Simulation summary

When tetragonal PbSn4SeTe4 (space group I4mm) is calculated with PET-MAD-S 1.6 (machine-learned potential), the atomic volume is 32.2 Å³ per atom.

We ran DFT (PBE) on tetragonal BaSrZr2O6 (space group I-42m) and found that its atomic volume is 14.7 Å³ per atom.

We ran MACE-MPA-0 (machine-learned potential) on monoclinic PdNi5 (space group P2/m) and found that its atomic volume is 11.8 Å³ per atom.

We ran PET-OMat-S+D3(BJ) (machine-learned potential) on monoclinic Mg2Cd2HgSe5 (space group C2) and found that its atomic volume is 27.6 Å³ per atom.

When PdNiSi2 (space group Pmc21) is calculated with PET-OMat-S (machine-learned potential), the atomic volume is 13.5 Å³ per atom.

Experiment gives NiGe (Pnma) a volume of 13.40 Å³/atom (diffraction). We ran DFT-LDA on orthorhombic NiGe (space group Pnma) and found that its atomic volume is 12.7 Å³ per atom.

When Co2B (I4/mcm) is measured, the volume is 8.85 Å³/atom (diffraction). We ran DFT (PBEsol) on Co2B (space group I4/mcm) and found that its atomic volume is 8.4 Å³ per atom.

When tetragonal VTaC2 (space group P4/mmm) is calculated with DFT (PBE), the atomic volume is 10.3 Å³ per atom.

When MnSi (P213) is measured, the volume is 11.82 Å³/atom (diffraction). When B20 manganese monosilicide is calculated with DFT (PBE), the atomic volume is 11.5 Å³ per atom.

When orthorhombic Sn3MgO4 (space group Amm2) is calculated with PET-OMat-S+D3(BJ) (machine-learned potential), the atomic volume is 17.1 Å³ per atom.

When HfTi3O8 (space group C222) is calculated with MACE-MPA-0 (machine-learned potential), the atomic volume is 12.4 Å³ per atom.

We ran DFT (PBEsol) on rhombohedral SrCa3Al6O13 (space group R3m) and found that its atomic volume is 15.1 Å³ per atom.

When monoclinic magnesium cyanamide (space group C2/m) is calculated with DFT-LDA, the atomic volume is 10.6 Å³ per atom.

Experiment gives AgInW2O8 (P2/c) a volume of 12.95 Å³/atom (diffraction). When monoclinic silver indium tungstate (space group P2/c) is calculated with DFT (PBEsol), the atomic volume is 12.5 Å³ per atom.

We ran DFT (PBEsol) on monoclinic ZrTiSi4 (space group C2/m) and found that its atomic volume is 15.2 Å³ per atom.

Experimentally, AgTaO3 (R3c) has a volume of 12.10 Å³/atom (diffraction). We ran DFT (PBE) on AgTaO3 (space group R-3c) and found that its atomic volume is 12.5 Å³ per atom.

Measurements on LiNbO3 (R-3) find a volume of 11.26 Å³/atom (diffraction). We ran CHGNet 0.3.0 (machine-learned potential) on ilmenite-type LN and found that its atomic volume is 11.7 Å³ per atom.

As measured, Na (P63/mmc) has a volume of 37.81 Å³/atom (5 K, diffraction). We ran PBEsol+D3(BJ) on Na (space group P63/mmc) and found that its atomic volume is 33.1 Å³ per atom.

We ran PET-OMat-S (machine-learned potential) on tetragonal TaNbSe8 (space group P422) and found that its atomic volume is 22.9 Å³ per atom.

We ran PET-MAD-S 1.6 (machine-learned potential) on In2GaAs3 (space group P3m1) and found that its atomic volume is 26.6 Å³ per atom.

We ran DFT-LDA on tetragonal Sn3Si (space group P-4m2) and found that its atomic volume is 29.2 Å³ per atom.

When Ba2SrCaTi4O12 (space group I4/mmm) is calculated with DFT-LDA, the atomic volume is 11.7 Å³ per atom.

When triclinic Ti2NbVO8 (space group P1) is calculated with DFT (PBEsol), the atomic volume is 10.6 Å³ per atom.

When monoclinic Sb4AsTe4Br (space group Cm) is calculated with MACE-MPA-0+D3(BJ) (machine-learned potential), the atomic volume is 30.6 Å³ per atom.

Experimentally, NaSbO3 (R-3) has a volume of 12.92 Å³/atom (diffraction). We ran RPBE on brizziite (sodium antimonate) and found that its atomic volume is 14.2 Å³ per atom.

When tetragonal InGa3Te4 (space group I-42m) is calculated with DFT (PBE), the atomic volume is 29.9 Å³ per atom.

When rhombohedral PbSnTe2 (space group R-3m) is calculated with DFT (PBE), the atomic volume is 33.9 Å³ per atom.

We ran r2SCAN meta-GGA on monoclinic AlGaP2 (space group Cm) and found that its atomic volume is 20.8 Å³ per atom.

When rhombohedral Ag3Au2Bi (space group R32) is calculated with DFT-LDA, the atomic volume is 18.1 Å³ per atom.

We ran PET-OMat-S (machine-learned potential) on monoclinic Si3Ge2C (space group Pm) and found that its atomic volume is 17.5 Å³ per atom.

When monoclinic LuYO3 (space group C2/m) is calculated with DFT (PBEsol), the atomic volume is 12.9 Å³ per atom.

When tetragonal Zr2NiPtGe2 (space group P-4m2) is calculated with DFT (PBEsol), the atomic volume is 17.9 Å³ per atom.